When Tl$_{2}$Cu$_{2}$SiTe$_{4}$ [Ibam] is calculated with r²SCAN+rVV10, the density is 7.16 g/cm3, the atomisation energy per atom is 3.26 eV per atom and the density of states at the Fermi level is 0.077 per eV per atom.
Measurements on Ba2CoWO6 (Fm-3m) find a saturation moment per atom of 0.21 μB (in a saturating field, 1.6 K, pulsed-field magnetization). When Ba2CoWO6 [Fm-3m] is calculated with HSE, the magnetic moment per atom is 0.00 Bohr magnetons per atom.
We ran GGA-PBE on PbSnF6 [R-3] and found that its formation enthalpy is -2.42 eV per atom.
Experiment gives Ag2HgSnSe4 (Pmn21) a volume of 27.13 Å³/atom (diffraction). When wurtzite-stannite Ag$_{2}$HgSnSe$_{4}$ is calculated with r²SCAN+rVV10, the volume is 27.6 Å^3/atom.
When SrGa2Te4 (I4/mcm) is measured, the band gap is 0.93 eV (powder, 295 K, diffuse reflectance). When SrGa$_{2}$Te$_{4}$ [I422] is calculated with HSE, the calculated energy band gap is 1.07 eV.
We ran r²SCAN on MnTiN$_{2}$ [P6$_{3}$mc] and found that its calculated direct band gap is 0.73 eV.
When KCo$_{2}$S$_{2}$ [I4/mmm] (double counting: fixed, kelvin: 600) is calculated with PBEsol+DMFT at 600 K with a fixed double counting, the minimum of the magnetic-ion character at the VBM and at the CBM (DMFT, 0 if gapless or if the gap is set by a wide band) is 0.0 % and the site-averaged persistent magnetic moment μ_Co in DMFT is 1.4 Bohr magnetons.
We ran HSE on RbNbBr$_{6}$ [R$\bar{3}$] and found that its calculated energy band gap is 2.36 eV.
We ran G0W0@r²SCAN (with r²SCAN's spin-orbit coupling added) on SrAlPO [P6$_{3}$mc] and found that its calculated smallest direct gap from G0W0 with spin-orbit coupling is 4.46 eV and its calculated E$_{g}$,dir − E$_{g}$ (G0W0+SOC) is 0.73 eV.
When monoclinic brownmillerite KBiFe$_{2}$O$_{5}$ is calculated with r²SCAN+U, the density is 5.38 g/cm3 and the energy above the convex hull of competing phases is -14 meV atom⁻¹.
We ran r²SCAN on Sr$_{12}$(O$_{2}$)$_{13}$ [P$\bar{1}$] and found that its volume is 14.7 Å^3/atom.
When NaLi$_{2}$Cl$_{3}$ [P4$_{2}$/mnm] (compare: mixture) is calculated with RPBE against the same mixture, the E$_{RPBE}$(compound) − E$_{RPBE}$(competing-phase mixture) is -28 meV atom⁻¹.